Calculated properties

rev-vdW-DF2 run on ordered Bi2Se1.5Te1.5 [No. 160], +0.8% uniaxial strain along [11-20] (remark: doubtful: the gap is so narrow that the bands may be crossed or inverted) finished: calculated band gap Eg = 0.12 eV
PET-OMAD-S (machine-learned potential) run on Al4N2AsSb [No. 25] finished: E_form = -0.48 eV per atom
DFT (PBEsol) run on Al6AsN5 [No. 157] finished: average volume per atom = 11.9 Å^3/atom
AM05 run on Ga2CS [No. 115], on the lattice of Al2CS (remark: doubtful: the gap is so narrow that the bands may be inverted) finished: hole effective mass (harmonic mean over directions) = 0.338 m_0
PET-OMat-S (machine-learned potential) run on V9Nb4 [R-3m] finished: lowest q = 0 optical phonon frequency ν_opt (minus sign if imaginary) = 85.39 cm⁻¹
DFT (r2SCAN) run on silver scandium aluminum selenide (AgSc4AlSe8) [No. 111], -1.2% uniaxial strain along [100] finished: average volume per atom = 28.9 Å^3/atom
DFT (r2SCAN) run on Mn2CrGeS6 [No. 146] (remark: doubtful: it includes the strain energy of another functional's geometry) finished: E_form = -0.61 eV per atom
vdW-DF2 run on L12 PdCu3 finished: average volume per atom = 14.2 Å^3/atom; vs experiment: volume 12.56 Å³/atom (diffraction)